At the DFT (r2SCAN) level, delafossite silver aluminate in R-3m (no spin) shows a cell volume per atom of 11.0 Å³/atom. Experimentally, AgAlO2 (P63/mmc) has a volume of 11.09 Å³/atom (diffraction). According to DFT (r2SCAN), VGaSi2 in C2 has a crystal density of 5.15 g/cm³, an energy relative to the most stable decomposition products of 46 meV atom⁻¹, a cohesive energy (E_coh) of 4.51 eV per atom and a density of states at the Fermi level of 0.43 per eV per atom. At the DFT (r2SCAN) level, InZrTaN4 in P4122 shows a crystal density of 8.00 g/cm³ and a cohesive energy (E_coh) of 6.03 eV per atom. At the r²SCAN+rVV10 level, TiRuTeO7 in P63mc shows a cell volume per atom of 13.2 Å³/atom. At the DFT (r2SCAN) level, HfTiMoAu in P4/nmm shows a formation energy of -0.36 eV per atom. At the r²SCAN+rVV10 level, W3RhP2 in P-62m shows a formation energy of -0.13 eV per atom. At the DFT (r2SCAN) level, ZnBe3Mo4N8 in Pm shows a bulk modulus B of 282 GPa. At the DFT (r2SCAN) level, a (1 0 2)-oriented WFe4B2P surface in I4/mcm shows a surface formation energy of 2.08 J/m^2. At the r²SCAN+U level, SrLaCuMnO6 in R3 shows a formation energy of -2.37 eV per atom. According to r²SCAN+rVV10, CoGaNbS4 in P-4m2 (remark: the magnetic order is undecided) has a net magnetic moment μ of 0.06 μB per atom. According to r²SCAN+rVV10, SrB2O3(OH)2 in P212121 (no spin) has a calculated direct band gap of 6.57 eV. At the r²SCAN+rVV10 level, InGaGe2Te in Imma shows an energy relative to the most stable decomposition products of 55 meV atom⁻¹ and a density of states at the Fermi level of 0.05 per eV per atom.